Ca6Sn2NF (Fm-3m) was studied in r²SCAN, where its formation energy per atom equals -1.4 eV atom⁻¹.
ScTaN2 (P63/mmc) was studied in r²SCAN, where its formation energy per atom equals -1.9 eV atom⁻¹.
GdAsO4 (I41/amd, No. 141) was studied in HSE, where its formation energy per atom equals -2.5 eV atom⁻¹.
Within r2SCAN+rVV10, Ba2TeO5 (C2/c) is found to have a formation energy per atom of -2.3 eV atom⁻¹.
Within r²SCAN, AgPtO2 (P2/m, No. 10) is found to have a formation energy per atom of -0.4 eV atom⁻¹.
Hg4SeS3 (Pmn21, No. 31) was studied in HSEsol, where its formation energy per atom equals -0.3 eV atom⁻¹.
CuCd2GaS4 (I-42m, No. 121) was studied in r²SCAN, where its formation energy per atom equals -0.7 eV atom⁻¹.
Within r2SCAN+rVV10, Hg3ZnS4 (I-42m, No. 121) is found to have a formation energy per atom of -0.4 eV atom⁻¹.
Within r²SCAN, GaHf3N2 (P63/mmc, No. 194) is found to have a formation energy per atom of -1.4 eV atom⁻¹.
Sc2TeSe2 (Immm) was studied in r²SCAN, where its formation energy per atom equals -1.8 eV atom⁻¹.
Within r²SCAN, Na2Mg2(SO4)3 (P213, No. 198) is found to have a formation energy per atom of -2.0 eV atom⁻¹.
orthorhombic perovskite CaTiO3 was studied in PBE0, where its formation energy per atom equals -3.3 eV atom⁻¹. As measured, CaTiO3 (Pnma) has a formation enthalpy of -1661 kJ/mol (298 K, Kubaschewski's thermochemical tables).
Within r²SCAN, Sr5In3 (I4/mcm, No. 140) is found to have a formation energy per atom of -0.5 eV atom⁻¹.
K2Cd3GeAs4 (Ibam) was studied in r²SCAN, where its formation energy per atom equals -0.4 eV atom⁻¹.
Within r2SCAN+rVV10, TmCoC (P42/mmc, No. 131) is found to have a formation energy per atom of -0.4 eV atom⁻¹.
Cs2Te3 (Cmc21) was studied in r2SCAN+rVV10, where its formation energy per atom equals -0.9 eV atom⁻¹.
Within r2SCAN+rVV10, LiGdCl4 (I41/a, No. 88) is found to have a formation energy per atom of -2.5 eV atom⁻¹.
Within HSE, LiTlPbO4 (Imma) is found to have a formation energy per atom of -1.0 eV atom⁻¹.
CuHg2InS4 (I-4, No. 82) was studied in r²SCAN, where its formation energy per atom equals -0.4 eV atom⁻¹.
C14 Ti2Ni3Si was studied in r²SCAN, where its formation energy per atom equals -0.6 eV atom⁻¹.
La4Cu3MoO12 (P21/m, No. 11) was studied in r2SCAN+U, where its formation energy per atom equals -2.6 eV atom⁻¹.
Co4Pd3 (I4/mmm, No. 139) was studied in r²SCAN, where its formation energy per atom equals 0.0 eV atom⁻¹.
Ba2CaWO6 (I4/m, No. 87) was studied in r2SCAN+rVV10, where its formation energy per atom equals -3.1 eV atom⁻¹.
Within r²SCAN, Zr4Rh2N (Fd-3m, No. 227) is found to have a formation energy per atom of -1.1 eV atom⁻¹.